Calculations on W9Si (tungsten silicide) in No. 65 with r2SCAN yield a formation energy of 0.05 eV/atom. With r²SCAN+U, we obtain for potassium copper trichloride in No. 63 a bulk modulus of 25 GPa. With r2SCAN, we obtain for MnReN2 in R3m (remark: the magnetic order is undecided) a magnetic moment of 1.01 μB/atom. In experiments on Ba2BiSbO6 (Fm-3m), the volume is 15.79 Å³/atom (diffraction). With the RPA on the volume (on r²SCAN's orbitals), we obtain for cubic Ba2BiSbO6 a volume by the RPA of 15.67 Å³ per atom. With r2SCAN, we obtain for the (101) surface of Ti2MoCo4Al in P4/mmm a surface energy of 2.71 J/m2. With r2SCAN, we obtain for CaAs2Se4 in No. 14 a density of 4.27 g/cm³, an energy above competing phases of 99 meV/atom and a cohesive energy of 3.23 eV/atom. With r²SCAN+U, we obtain for SrCu2Ni2F12 (strontium copper nickel fluoride) in No. 201 a largest atomic moment of 1.62 μB, a magnetisation of 0.00 T and a lead of parallel spins over the best other order of -192 meV per magnetic atom. Experiment gives MnNi3 (ordered fcc, Pm-3m) a band gap of 0 eV (metallic, no gap). With PBEsol, we obtain for MnNi3 intermetallic in No. 194 a computed band gap of 0.00 eV. Calculations on Tm2Te (thulium telluride) in No. 194 with PBEsol (remark: 4f levels left out) yield a computed band gap of 0.00 eV. Calculations on Ac2FeAlO6 (actinium iron aluminum oxide) in No. 148 with r²SCAN+U yield a volume of 12.1 Å³/atom. Calculations on In2Se2S in Cc with r²SCAN+rVV10 yield a formation energy of -0.67 eV/atom. Calculations on SrCo2NbN3 (strontium cobalt niobium nitride) in No. 65 with r2SCAN yield a formation energy of -0.71 eV/atom. With r2SCAN, we obtain for the (111) surface of WRh intermetallic in No. 51 a work function of 4.77 eV. Calculations on BaInNb2N5 (barium indium niobium nitride) in No. 62 with r²SCAN+rVV10 yield a magnetic moment of 0.00 μB/atom. Measurements on KClO3 (monoclinic, P21/m) find a formation enthalpy of -93.5 kcal/mol (298 K). With r2SCAN, we obtain for potassium chlorate in No. 174 a formation energy of -0.80 eV/atom. With r²SCAN+U, we obtain for CuAl2O4 in P42/mcm a largest atomic moment of 0.70 μB, a magnetisation of 0.00 T and a lead of parallel spins over the best other order of -10 meV per magnetic atom. Calculations on Sb4Te2S in No. 166 with G₀W₀@HSE06 with spin-orbit coupling yield an inversion energy by G0W0 (negative if inverted) of -1.04 eV and a margin of the class by G0W0 of 0.96 eV. Calculations on TaVGe2 in Pnnm with r2SCAN yield a volume of 15.4 Å³/atom. Calculations on Ra6Bi2O11 (radium bismuth oxide) in No. 15 with r2SCAN yield a magnetic moment of 0.00 μB/atom. With r2SCAN, we obtain for Fe2AgGe in I4/mmm a volume of 14.8 Å³/atom. Calculations on NbFeB2 (niobium iron boride) in No. 62 with r2SCAN yield a magnetic moment of 0.00 μB/atom. Calculations on GeV2O5 in No. 15 with r2SCAN yield a formation energy of -2.32 eV/atom. Calculations on MgCr2As2 (magnesium chromium arsenide) in No. 137 with r²SCAN+rVV10 yield a largest atomic moment of 3.07 μB, a magnetisation of 0.00 T, a size of the spin polarisation at Fermi level of 0.00 % and a lead of parallel spins over the best other order of -86 meV per magnetic atom. In experiments on MgAl2O4 (Fd-3m), the cohesive energy is 6.101 eV per atom. With diffusion Monte Carlo on cohesion (with LDA's fixed nodes), we obtain for CaFe2O4-type magnesium aluminate a cohesive energy by diffusion Monte Carlo of 6.00 eV per atom. Calculations on the (100) surface of LiBaLaTeS2 in No. 62 with r2SCAN yield a surface energy of 0.34 J/m2. With r²SCAN+DMFT at 600 K with a fixed double counting, we obtain for TiNiSi-type MnCoSi (double counting: fixed, kelvin: 600) a magnetic ions' share of the states at the poorer edge of the gap by DMFT, taken as 0 if there is no gap or a wide band sets it of 0.00 %. Calculations on KP3I4 in P21/c with r²SCAN+rVV10 yield a formation energy of -0.41 eV/atom. With r2SCAN, we obtain for the (10-12) surface of Ti2Nb7MoTe16 in P-6m2 a surface energy of 0.60 J/m2. Calculations on K2Ba2Fe3Ru5As4P4 in P1 with r2SCAN yield a largest atomic moment of 2.72 μB, a magnetisation of 0.06 T, a size of the spin polarisation at Fermi level of 29 % and a lead of parallel spins over the best other order of -121 meV per magnetic atom. With r²SCAN+rVV10, we obtain for Pd3SnO5 (palladium tin oxide) in No. 10 a density of 7.79 g/cm³, an energy above competing phases of 62 meV/atom, a cohesive energy of 4.45 eV/atom and a states at Fermi level of 0.12 per eV per atom. With r²SCAN+U, we obtain for CuFeHf2O6 (copper iron hafnium oxide) in No. 2 a computed least direct gap of 1.22 eV. With r2SCAN, we obtain for CrNb6O7 in R-3 a density of 7.03 g/cm³, an energy above competing phases of 45 meV/atom, a cohesive energy of 6.57 eV/atom and a states at Fermi level of 0.33 per eV per atom.